Calculated properties

Calculations on Ba4MgTe5 [I4/mmm] with HSE06 yield a lowest optical phonon at the zone centre (negative if imaginary) of -136.9 cm⁻¹.
With LDA, we obtain for Rb2NaInBr4 [P2/m] a calculated band gap of 2.69 eV.
With optB86b-vdW, we obtain for TiZn2Ge [C2/m] a density of states within about 0.4 eV of the Fermi level of 0.380 states/eV per atom.
Calculations on Ti6Si2C [P4/mmm] with PBEsol yield a bulk modulus of 153 GPa.
With rVV10, we obtain for Mg2CdZnSe4 [R3m] a volume of 21.7 Å³ per atom.
With r²SCAN+rVV10, we obtain for 2H-MoTe2 [P63/mmc] ([1-100], [0001] shear strain component = +3%) a mean distance to the nearest neighbour of 2.718 Å, a shortest distance from Mo to its first shell of neighbours of 2.718 Å and a longest distance from Mo to its first shell of neighbours of 2.724 Å.
With HSE06, we obtain for VCu3 [Fm-3m] a density of states within about 0.2 eV of the Fermi level of 0.354 states/eV per atom and a mean Fermi velocity of 4.163 10⁵ m/s.
With r2SCAN, we obtain for ordered AlAs0.6Sb0.4 [Imm2] (+1% (001) biaxial strain) a calculated band gap of 1.05 eV.
Calculations on ilmenite-type MgSnO3 with LDA yield a lowest optical phonon at the zone centre (negative if imaginary) of 153.7 cm⁻¹.
With rSCAN, we obtain for AgTaWMo [Pmmm] a volume of 16.5 Å³ per atom.
Calculations on beta′-MoO3 [P21/c] (+1% (001) biaxial strain) with r2SCAN yield a calculated band gap of 1.85 eV. Experimentally, unstrained MoO3 (Pnma) has a band gap of 2.8 eV (powder, diffuse reflectance).
Calculations on Cs4RbCuO2Te [P4/mmm] with HISS yield a calculated band gap of 2.45 eV.